Computed values

Sr2Mo2O5N (Pmmm, #47); r2SCAN+U; largest sphere-integrated spin magnetic moment: 0.97 Bohr magnetons
AgAuS2 (P21/c); r2SCAN; atomic volume: 21 Å³/atom
intermetallic Ca8CuGa2 (C2/m, #12); r2SCAN; mean net atomic charge of Ca from Bader analysis: 1.15 e; mean net atomic charge of Cu from Bader analysis: -3.18 e; mean net atomic charge of Ga from Bader analysis: -3.03 e
YInO3 (Pnma); r2SCAN; me*: 0.40 m_e
MgPt2Si (Cmcm); r2SCAN; mean net atomic charge of Mg from Bader analysis: 1.65 e; mean net atomic charge of Pt from Bader analysis: -1.37 e; mean net atomic charge of Si from Bader analysis: 1.09 e
intermetallic Ba2PtAuZn6 (Fm-3m, #225); r2SCAN; atomic volume: 24 Å³/atom
calcium bismuth oxide (CaBi3O6) (R-3, #148); r2SCAN; atomic volume: 16 Å³/atom
Tl4CeU3S12 (Im-3m); r2SCAN+rVV10; ⟨V_Bader⟩(Tl): 32.4 Å³; ⟨V_Bader⟩(Ce): 17.9 Å³; ⟨V_Bader⟩(U): 17.7 Å³; ⟨V_Bader⟩(S): 29.6 Å³
Mn4Co8Ga3Si (R-3m); r2SCAN; 3d-projected local density of states at the Fermi level per eV per manganese atom: 0.57; 3d-projected local density of states at the Fermi level per eV per cobalt atom: 0.59; 4s-projected local density of states at the Fermi level per eV per gallium atom: 0.016; 4p-projected local density of states at the Fermi level per eV per gallium atom: 0.14; 3p-projected local density of states at the Fermi level per eV per silicon atom: 0.14
Ag2Au9Zn4 (P-3m1); r2SCAN; density of states at the Fermi energy including spin-orbit interaction: 0.29 per eV per atom
YPb2 (Cmcm); r2SCAN; atomic volume: 29 Å³/atom [experiment: volume 27.77 Å³/atom (diffraction)]
yttrium iron oxide (YFeO4) (I4_1/amd, #141); r2SCAN+U; Y 4d orbital occupancy per atom: 1.1; mean energy of the filled yttrium 4d states measured from the valence band edge: -3.75 eV; Fe 3d orbital occupancy per atom: 5.7; mean energy of the filled iron 3d states measured from the valence band edge: -5.64 eV; O 2p orbital occupancy per atom: 4.8; mean energy of the filled oxygen 2p states measured from the valence band edge: -3.14 eV
CsCaAlTe3 (Cmcm); r2SCAN+rVV10; Vzz(Cs): 3.25 ×10²¹ V/m²; quadrupole asymmetry parameter for cesium: 0.37; Cs NQCC (absolute value): 0.269 MHz; highest ν_NQR(Cs): 0.057 MHz; Vzz(Ca): 1.17 ×10²¹ V/m²; quadrupole asymmetry parameter for calcium: 0.35
nickel palladium fluoride (Ni2PdF8) (C2/m, #12); r2SCAN+U; hole eff. mass (b direction): 6.0 m_e; hole effective mass at 16° from the normal to the bc plane: 11 m_e; effective hole mass along a direction tilted 16° from the c axis: 17 m_e
cesium yttrium zinc fluoride (Cs2YZn3F12) (R-3m, #166); r2SCAN; mean net atomic charge of Cs from Bader analysis: 0.95 e; mean net atomic charge of Y from Bader analysis: 2.39 e; mean net atomic charge of Zn from Bader analysis: 1.63 e; mean net atomic charge of F from Bader analysis: -0.76 e
RbCa(NH2)3 (C2/c, #15); r2SCAN shifted to the HSE06 gap; RI (589 nm, ⊥ bc plane): 1.63; nb(589 nm): 1.64; n (E ∥ c, λ = 589 nm): 1.70